Computed values

Task: estimate the DFT-PBEsol result for orthorhombic Ta3NaO8 [Pmmn] (-1.2% uniaxial strain along [010]).
Answer: longest distance from Ta to its first shell of neighbours 2.023 Å and mean transverse strain 0.388 %

Q: What does DFT-PBE give for monoclinic NbGaRb8O8 [C2/m]?
A: The mean distance from the Rb site to its 4 nearest neighbours is 2.841 Å.

Task: estimate the PET-MAD-S 1.6 (machine-learned potential) result for Li2NCl [P-6m2].
Answer: formation energy -1.15 eV per atom

Q: What does PET-MAD-S 1.6+D3(BJ) (machine-learned potential) give for 3C-SiC [F-43m]?
A: The shear modulus (Hill average) is 174.2 GPa, the Young's modulus (Hill average) is 408.3 GPa, the elastic constant C11 is 359.8 GPa, the elastic constant C12 is 131.7 GPa, the elastic constant C44 is 231.3 GPa and the Poisson's ratio (Hill average) is 0.172.
Experiment gives SiC (F-43m) a shear modulus of 192 GPa (zinc blende (3C, beta), quoted earlier experiment), a Young's modulus of 400 GPa (β, ceramic), a C11 of 399 GPa (3C, Brillouin spectroscopy), a C12 of 142 GPa (β, single crystal, 298 K), a C44 of 236 GPa and a Poisson's ratio of 0.19 (β).

Q: What does DFT-PBE give for FePd2PtNi4 [P4mm]?
A: The lattice constant a is 3.749 Å, the lattice constant c is 7.310 Å, the density is 11.29 g/cm³, the mean distance to the nearest neighbour is 2.543 Å, the shortest distance from Pt to its first shell of neighbours is 2.578 Å and the longest distance from Pt to its first shell of neighbours is 2.777 Å.

Q: What does DFT-PBE give for tetragonal MnCuKN2 [P-4m2]?
A: The density of states within about 0.2 eV of the Fermi level is 0.375 states/eV per atom, the spin polarisation near the Fermi level is 84.37 % and the largest spin moment on one atom is 3.278 μB.

Task: estimate the PET-OMat-S (machine-learned potential) result for tetragonal GeSi11 [P-4m2] (+3.6% biaxial strain in the (001) plane, other dimensions held).
Answer: energy relative to the unstrained cell 30.94 meV/atom and mean in-plane stress, positive in tension 6.221 GPa

Task: estimate the MS2 result for orthorhombic CuCoSi2 [Pmn21] (-2.25% biaxial strain in the (100) plane).
Answer: density of states within about 0.2 eV of the Fermi level 0.332 states/eV per atom

Q: What does MACE-MPA-0 (machine-learned potential) give for Ti2Ga [P63/mmc]?
A: The volume is 16.3 Å³ per atom.
Experiment gives it a volume of 16.15 Å³/atom (diffraction).

Q: What does PBE+U give for a sheet of CdMnCl4 (+1% uniaxial strain in its plane, at right angles to a shortest lattice vector)?
A: The largest spin moment on one atom is 4.643 μB.

Q: What does PET-OMAD-S (machine-learned potential) give for a free-standing 2D crystal of GeP (remark: without LO-TO splitting)?
A: The highest zone-center phonon frequency is 368 cm⁻¹.

Q: What does PET-OMat-S (machine-learned potential) give for tetragonal Co2NiNb [P4/mmm] (remark: without LO-TO splitting)?
A: The highest zone-center phonon frequency is 247 cm⁻¹.

Q: What does DFT-PBEsol give for orthorhombic WCrMg2O8 [Amm2]?
A: The calculated band gap is 2.59 eV.

Q: What does GFN1-xTB (tight binding) give for GaAl3As4 [Cm] (Cm order with 46% unlike pairs)?
A: The volume is 22.2 Å³ per atom.

Task: estimate the DFT (LDA) result for orthorhombic In2AlN3 [Cmcm] (remark: doubtful).
Answer: hole mass (harmonic mean over directions) 0.193 m_e

Task: estimate the LAK result for tetragonal GaInPAs [P-4m2] (+0.75% biaxial strain in the (001) plane).
Answer: volume 25.5 Å³ per atom

Task: estimate the DFT-PBEsol result for orthorhombic PbRbI3 [Cmcm].
Answer: density 5.264 g/cm³, mean distance to the nearest neighbour 3.282 Å, lattice constant a 4.650 Å, lattice constant b 15.24 Å, lattice constant c 11.99 Å and mean distance from the Rb site to its 8 nearest neighbours 3.759 Å

Q: What does DFT-PBE give for Sn3SiO8 [Cmmm] (+3% uniaxial strain along [001], other dimensions held)?
A: The hole mass (harmonic mean over directions) is 1.639 m_e, the energy relative to the unstrained cell is 12.28 meV/atom and the uniaxial stress, positive in tension is 11.56 GPa.

Task: estimate the DFT-r2SCAN result for monoclinic Nb3VTa2C6 [C2/m] (+1.5% biaxial strain in the (100) plane).
Answer: lattice constant a 13.62 Å, lattice constant b 3.182 Å, lattice constant c 6.357 Å, density 9.466 g/cm³, mean distance to the nearest neighbour 2.179 Å and shortest distance from V to its first shell of neighbours 2.182 Å

Task: estimate the SevenNet-0 (machine-learned potential) result for orthorhombic SnSi2Ge3 [Imm2] (-2.4% biaxial strain in the (001) plane).
Answer: volume 23.6 Å³ per atom

Q: What does r2SCAN+rVV10 give for hexagonal GaN [P-6m2]?
A: The volume is 13.2 Å³ per atom.
When GaN (P63mc) is measured, the volume is 11.52 Å³/atom (diffraction).

Q: What does DFT-PBE give for tetragonal NbTiC2 [P4/mmm] (at 3 GPa) (remark: without LO-TO splitting)?
A: The highest zone-center phonon frequency is 604 cm⁻¹.

Task: estimate the r2SCAN+rVV10 result for TiNbAl2 [P4/mmm].
Answer: volume 16.3 Å³ per atom

Task: estimate the PET-MAD-S 1.6 (machine-learned potential) result for tetragonal Hf2Ba3Te7 [I4/mmm].
Answer: volume 37.1 Å³ per atom

Task: estimate the DFT-PBEsol result for orthorhombic SnTiSr2O6 [Pmm2] (remark: doubtful: it includes the strain energy of another functional's geometry).
Answer: formation energy -2.69 eV per atom

Task: estimate the DFT-r2SCAN result for trigonal MgHgS2 [P3m1] (-1% uniaxial strain along [0001]).
Answer: calculated smallest direct gap 1.189 eV

Q: What does HSE06@PBE give for trigonal Cd2CaP2 [P-3m1] (+2% biaxial strain in the (0001) plane)?
A: The calculated smallest direct gap is 1.411 eV.
When unstrained Cd2CaP2 (P-3m1) is measured, the band gap is 1.58 eV (powder, photoluminescence).

Q: What does DFT-PBEsol give for delta′-NbN?
A: The density of states within about 0.2 eV of the Fermi level is 0.204 states/eV per atom and the mean Fermi velocity is 4.702 10⁵ m/s.

Task: estimate the PBE+D3(BJ) result for WMoS4 [R3m].
Answer: lattice constant a 3.155 Å, lattice constant c 36.07 Å, density 6.539 g/cm³, mean distance to the nearest neighbour 2.403 Å, shortest distance from W to its first shell of neighbours 2.407 Å and longest distance from W to its first shell of neighbours 2.407 Å

Task: estimate the DFT-PBE result for a free-standing 2D crystal of InI (+0.5% uniaxial strain in its plane, at right angles to a shortest lattice vector).
Answer: electron affinity 2.77 eV

Task: estimate the PET-OMat-S (machine-learned potential) result for orthorhombic Hf2CSi [Pmmn] (remark: without LO-TO splitting).
Answer: highest zone-center phonon frequency 594 cm⁻¹

Task: estimate the DFT-PBE result for monoclinic InCu2ScO4 [P2/m] (-0.5% biaxial strain in the (001) plane).
Answer: longest distance from In to its first shell of neighbours 2.227 Å and strain normal to the (001) plane 0.304 %